{"compound": "Sb2Te2S", "space_group": "R3m", "method": "RPBE+D3", "volume [Å³ per atom]": 29.9}
{"compound": "Ti₂CoPtSi₂", "space_group": "P2₁/m", "method": "SevenNet-0 (machine-learned potential)", "volume [Å³ per atom]": 14.0}
{"compound": "aphthitalite (K₃NaS₂O₈)", "method": "DFT (PBEsol)", "volume [Å³ per atom]": 14.5, "observed": "volume 14.59 Å³/atom (diffraction)"}
{"compound": "willemite-II Si3N4", "space_group": "I-43d", "system": "-1% biaxial strain in the (111) plane", "method": "GFN1-xTB (tight binding)", "volume [Å³ per atom]": 10.3, "observed": "unstrained Si3N4 (P63/m): volume 10.40 Å³/atom (295 K, diffraction)"}
{"compound": "Y₃In₅N₈", "space_group": "Cmm2", "method": "PET-OMAD-S (machine-learned potential)", "volume [Å³ per atom]": 13.2}
{"compound": "Sr₂HfTaO₆", "space_group": "I4/m", "method": "DFT (PBEsol)", "volume [Å³ per atom]": 13.2}
{"compound": "VNbO₄", "space_group": "Cmmm", "method": "PET-OMat-S (machine-learned potential)", "volume [Å³ per atom]": 11.6}
{"compound": "ordered ReS₀.₅Se₁.₅", "space_group": "P3m1", "method": "PBE+D3(BJ)", "volume [Å³ per atom]": 18.4}
{"compound": "rock-salt HfN", "method": "r2SCAN meta-GGA", "volume [Å³ per atom]": 11.5, "observed": "volume 11.53 Å³/atom (diffraction)"}
{"compound": "TbY₂FeGe₂", "space_group": "Pnma", "method": "DFT (PBE)", "volume [Å³ per atom]": 22.5}
{"compound": "full-Heusler AlTaFe₂", "space_group": "Fm-3m", "method": "r2SCAN meta-GGA", "volume [Å³ per atom]": 12.6}
{"compound": "Cu₃O₂Se", "space_group": "P-6m2", "system": "at 2.5 gigapascals", "method": "PET-MAD-S 1.6 (machine-learned potential)", "volume [Å³ per atom]": 13.3}